{"formula": "ThMn2CoGe", "sg": "I4mm", "xc": "DFT-r2SCAN", "calculated VBM–CBM gap [eV]": 0.00}
{"formula": "CaAg3Fe4O12", "sg": "Im-3", "xc": "DFT-r2SCAN", "highest magnetic moment on any atom [μB]": 3.13, "magnetic polarization J [T]": 0.76, "magnitude of the spin polarisation P at the Fermi energy [%]": 12, "FM stabilisation energy against the most favourable competing order [meV per magnetic atom]": 38.6}
{"formula": "4H-BaMnO3", "xc": "DFT-PBE", "highest magnetic moment on any atom [μB]": 2.27, "magnetic polarization J [T]": 0.00, "FM stabilisation energy against the most favourable competing order [meV per magnetic atom]": -140, "measured": "BaMnO3 (P63cm): ordered moment = 1.31 μB (for Mn, at 1.7 K, by neutron diffraction, on a powder)"}
{"formula": "MnFeAs", "sg": "Pnma", "xc": "DFT-PBE", "ΔEf [eV/atom]": -0.15}
{"formula": "CaSiN2", "sg": "I-42d", "xc": "r2SCAN+rVV10", "magnetic moment [Bohr magnetons per atom]": 0.00}
{"formula": "KTaF6", "sg": "R-3m", "xc": "r2SCAN0", "ΔEf [eV/atom]": -3.58}
{"formula": "K2NaTlP2", "sg": "Ibam", "xc": "DFT-HSE06", "calculated VBM–CBM gap [eV]": 1.37}
{"formula": "LaGdIr6B4", "sg": "P6/mmm", "xc": "DFT-r2SCAN", "calculated VBM–CBM gap [eV]": 0.00}
{"formula": "LiGaGe", "sg": "P63mc", "xc": "DFT-PBE", "ΔEf [eV/atom]": -0.27}
{"formula": "CsYTe2", "sg": "R-3m", "xc": "DFT-r2SCAN", "volume per atom [Å³/atom]": 39.8}
{"formula": "low-cristobalite AlPO4", "sg": "C2221", "xc": "diffusion Monte Carlo on cohesion (with LDA's fixed nodes, against r2SCAN)", "diffusion Monte Carlo correction to the cohesive energy [eV/atom]": 0.01}
{"formula": "Y2SiIBr", "sg": "P3m1", "case": "gap: HSE06, wavelength: 1310, thickness: 500", "xc": "r2SCAN+rVV10 with independent particles and HSE06's gap, where absorption reaches 1 per μm", "remark": "by direct transitions alone, 0.47 eV above the indirect gap", "photon energy at α = 1 × 10⁴ cm⁻¹ [eV]": 0.87}